[sX-LDA] Ag2 Mg6 Sr1 in #123, K_Sr defect, on 1 of 4 sublattice sites: electronic density of states near the Fermi level (within about 0.4 eV) = 0.369 states/eV per atom
[DFT-PBEsol] HfZr6In in P4/mmm, neutral In vacancy, 32-atom cell: electronic density of states near the Fermi level (within about 0.4 eV) = 1.230 states/eV per atom
[PBEsol+U] Mg1 O4 V2 in #141: electronic density of states near the Fermi level (within about 0.4 eV) = 0.413 states/eV per atom, maximum local spin moment = 1.815 μB [measured: ordered moment = 0.7 μB (for V, neutron diffraction)]
[DFT-r2SCAN] Cu1 Ga1 O6 Sn2 in #146, In_Sn defect (site 2 of 2), on 1 of 8 sublattice sites: electronic density of states near the Fermi level (within about 0.4 eV) = 0.564 states/eV per atom
[DFT-PBEsol] Ir1 Si1 Ta1 in #62, neutral C_i defect, periodic cell with 24 atoms: electronic density of states near the Fermi level (within about 0.4 eV) = 0.355 states/eV per atom
[DFT-PBEsol] Ca2 Pd1 Rh1 Sn4 in #38, neutral Sn_Pd defect, periodic cell with 32 atoms: electronic density of states near the Fermi level (within about 0.4 eV) = 0.388 states/eV per atom
[r²SCAN+SOC] Hf1 Rh9 Sc2 in #123, Zr_Sc defect, on 1 of 8 sublattice sites: electronic density of states near the Fermi level (within about 0.4 eV) = 0.865 states/eV per atom
[optB86b-vdW+U+SOC] Gd1 Pt2 Si2 in #129: electronic density of states near the Fermi level (within about 0.4 eV) = 0.451 states/eV per atom, maximum local spin moment = 6.872 μB, largest magnitude of the atomic orbital moment μ_L = 0.007 μB
[DFT-PBEsol] Co1 Ni1 Si4 in #59: electronic density of states near the Fermi level (within about 0.4 eV) = 0.195 states/eV per atom
[HSEsol+SOC] 1T-tantalum disulphide, O_S defect, with 12.5% oxygen: electronic density of states near the Fermi level (within about 0.4 eV) = 0.356 states/eV per atom
[DFT (LDA)] Ga1 Ge3 Ni4 Sc2 in #115: electronic density of states near the Fermi level (within about 0.4 eV) = 0.620 states/eV per atom
[DFT-r2SCAN] Al1 Rh1 Y4 in #216, Ge_Al defect, on 1 of 4 sublattice sites: electronic density of states near the Fermi level (within about 0.4 eV) = 0.772 states/eV per atom
[HSE06+D3(BJ)] Mo1 Re1 S3 Se1 in #8, neutral Mo_Re defect (next to 6 S), periodic cell with 24 atoms: electronic density of states near the Fermi level (within about 0.4 eV) = 0.301 states/eV per atom
[DFT-PBEsol] C1 Si7 in #6: electronic density of states near the Fermi level (within about 0.4 eV) = 0.115 states/eV per atom
[HISS] Ge1 Rh4 Sc2 Zn1 in #12 (remark: doubtful: the average over energy may be far from the value at the Fermi level itself, and can even change the other way): electronic density of states near the Fermi level (within about 0.4 eV) = 0.141 states/eV per atom
[DFT-PBEsol] Ge1 Si1 W1 in #42, Ga_Si defect (site 2 of 3), on 1 of 12 sublattice sites (remark: doubtful: it relaxed to a cell whose proportions differ from the given one's by over 8%): electronic density of states near the Fermi level (within about 0.4 eV) = 0.227 states/eV per atom
[DFT-PBEsol] Ba1 In8 Mg4 in #12: electronic density of states near the Fermi level (within about 0.4 eV) = 0.402 states/eV per atom
[DFT-r2SCAN] Ni6 Sb1 in #123, Cu_Ni defect (site 2 of 3), on 1 of 24 sublattice sites: electronic density of states near the Fermi level (within about 0.4 eV) = 0.965 states/eV per atom, spin polarization near the Fermi level = -54.23 %, total spin moment m_s of the cell = 10.38 μB, maximum local spin moment = 0.896 μB
[DFT-HSE06] B2 Mo3 in #127: electronic density of states near the Fermi level (within about 0.4 eV) = 0.392 states/eV per atom
[DFT-PBEsol] Ba2 Ir1 O4 in #139, Cs_Ba defect, with 10% cesium: electronic density of states near the Fermi level (within about 0.4 eV) = 0.489 states/eV per atom
[DFT-PBEsol] Co5 Hf1 in #216, Ni_Co defect (16-fold site), on 1 of 20 sublattice sites: electronic density of states near the Fermi level (within about 0.4 eV) = 1.370 states/eV per atom, spin polarization near the Fermi level = -66.52 %, total spin moment m_s of the cell = 24.95 μB, maximum local spin moment = 1.657 μB
[DFT-PBEsol] Hf1 N4 Nb2 Zr1 in #12, F_N defect (next to 2 Hf, 3 Nb and 1 Zr), with 6.25% fluorine: electronic density of states near the Fermi level (within about 0.4 eV) = 0.300 states/eV per atom
[DFT-HSE06] Nb2 Sn1 Te6 in #12: electronic density of states near the Fermi level (within about 0.4 eV) = 0.423 states/eV per atom
[DFT-HSE06] RuPtNiAl3 in P4mm: electronic density of states near the Fermi level (within about 0.4 eV) = 0.212 states/eV per atom